C6H8O2 (C2/c): theory against experiment

### Volume
| source | value | notes |
|---|---|---|
| PET-OMat-S+D3(BJ) (machine-learned potential) | 8.775 Å³/atom | calculated |
| r²SCAN+rVV10 | 8.634 Å³/atom | calculated |
| experiment | 9.31 Å³/atom | 150 K, diffraction |